DFT results

W2SSe3 [P-6m2, hexagonal], -2% [11-20] uniaxial strain by PBE+D3(BJ) → cell parameter along the c axis 25.33 Å, mass per unit volume 9.290 g cm⁻³, mean NN distance 2.485 Å, shortest S–neighbor distance in the first coordination shell 2.409 Å, largest S–ligand distance in the first coordination shell 2.424 Å, average Poisson strain 0.316 %
Ge3Sn [Cmmm, orthorhombic] by DFT (PBE) → average DOS within approximately ±0.2 eV of the Fermi level 0.436 states/eV per atom
NaTlZn2F6 [Pmm2], at 2.5 GPa by WC (remark: doubtful) → orientationally averaged effective hole mass (harmonic average) 1.447 m_e
Y2Ge2O7 [C2/m, monoclinic] by DFT (PBEsol) → G_VRH 47.03 GPa, Young's modulus (Voigt–Reuss–Hill average) 125.7 GPa, ν (Hill average) 0.337, aggregate compressional wave velocity VP 6.381 km s⁻¹, polycrystalline shear wave velocity 3.167 km s⁻¹
half-Heusler PtMgSb [F-43m, cubic] by DFT (PBEsol) → E_f -0.7 eV per atom
HS [P41212, tetragonal] by rev-vdW-DF2 → conduction-band effective mass 1.54 m_e
ZnSiS3 [R3c, rhombohedral] by RPBE → conduction-band effective mass 0.16 m_e
NbTiO4 [Cmmm, orthorhombic], -2.25% [100] uniaxial strain by DFT (r2SCAN) → calculated band-gap energy 0.0 eV
HfZrSiGeO8 [I-4m2] by DFT (PBE) → volume per atom 12 A^3/atom
wurtzite AlP [P63mc] by DFT (r2SCAN) → calculated band-gap energy 2.3 eV; vs measured: AlP (zincblende, F-43m): band gap = 2.45 eV (298 K, indirect)
Sn2Co3Se2 [R-3m, rhombohedral], at the lattice parameters of Co3Sn2S2 by DFT (PBE) → net spin moment 0.1 μB/atom
alpha-AlH3, (0001)-plane biaxial strain: -2.4% by DFT (r2SCAN) → volume per atom 8 A^3/atom; vs measured: unstrained AlH3 (Pnnm): volume = 9.52 Å³/atom (293 K, diffraction)
TaYBr7Cl [P1, triclinic], (100)-plane biaxial strain: -2.4% by PBE+D3(BJ) → volume per atom 32 A^3/atom
Pb3Co6YNd2 [P63/mmc, hexagonal] by DFT (PBE) → E_f 0.1 eV per atom
SnTiCaBaO6 [I-4, tetragonal] by DFT (PBE) → calculated band-gap energy 2.7 eV
Ni3Si [Pm-3m] by AM05 → softest optical mode frequency at q = 0 (negative if unstable) 203.4 cm⁻¹